Calculated properties

compound & symmetry & system & expt. & functional & remark & result \\
\hline
AuInSe$_{2}$ & - & atomically thin sheet & - & PBE & without LO-TO splitting & highest zone-center phonon frequency 208 cm-1 \\
Mg2Co3Cu3C2 & P-4m2 & - & - & MACE-MPA-0 (machine-learned potential) & - & shear modulus (Hill average) 59.85 GPa; Young's modulus (Hill average) 159.7 GPa; elastic constant C11 284.0 GPa; elastic constant C12 101.8 GPa; elastic constant C13 99.89 GPa; elastic constant C33 273.3 GPa \\
BaPbN2C2S2Cl2 & Pm & -0.8% uniaxial strain along [010] & - & WC & - & energy relative to the unstrained cell 0.124 meV/atom; uniaxial stress, positive in tension -0.228 GPa \\
trigonal LiAgSn$_{2}$ & No. 164 & on the lattice of LiCuSn2 & - & LDA & - & density of states within about 0.2 eV of the Fermi level 0.399 states/eV per atom; mean Fermi velocity 9.978 10⁵ m/s \\
rhombohedral Zr$_{2}$FeCu$_{3}$ & No. 166 & - & - & optB88-vdW & doubtful & density of states within about 0.2 eV of the Fermi level 0.928 states/eV per atom \\
monoclinic PdPt$_{3}$Ge$_{4}$ & No. 6 & - & - & PBEsol & - & mean distance from the Pt site to its 10 nearest neighbours 2.731 Å \\
cubic Fe$_{3}$Si & No. 221 & - & Fe3Si (Fm-3m): volume 11.24 Å³/atom (diffraction) & PBE & - & volume 11.4 Å³/atom \\
rhombohedral Li$_{3}$AgH$_{4}$ & No. 166 & - & - & SevenNet-l3i5+D3(BJ) (machine-learned potential) & - & volume 8.6 Å³/atom \\